Compound; Space group; Case; expt.; Method; Calculated VBM–CBM gap [eV]
NbRuIrCo; Pmmm; +0.8% biaxial strain in the (001) plane; -; HSE06; 0.0
SrPdH4; Immm; +3% shear strain between [001] and [100]; -; HSEsol; 2.1
LuOsSi3; I4mm; -; -; HSE06; 0.0
Al5P2As3; I-4m2; +1% biaxial strain in the (110) plane; -; PBE0; 2.7
BiAlF6; R-3; at 16 GPa; -; HSE06; 6.7
NiB2; Pmmn; -; -; HISS; 0.0
ScInZnSe3; Cmcm; +2% biaxial strain in the (010) plane; -; PBEsol; 1.0
rocksalt InTe; -; +2.4% biaxial strain in the (111) plane, other dimensions held; unstrained InTe (tetragonal TlSe-type, I4/mcm): band gap 0.4 eV (77 K, scanning tunnelling spectroscopy); HSE06; 0.0
NbPt; P4/nmm; on the lattice of WPt; unstrained NbPt (phase not stated): band gap 0 eV (a metal, no gap); PBEsol; 0.0
ZrTa2Rh9; P-3m1; -1% uniaxial strain along [11-20]; -; HSE03; 0.0
Sn2C; Fm-3m; -; -; PBEsol; 0.0
CaWO4; P2/c; -; -; DSH; 6.4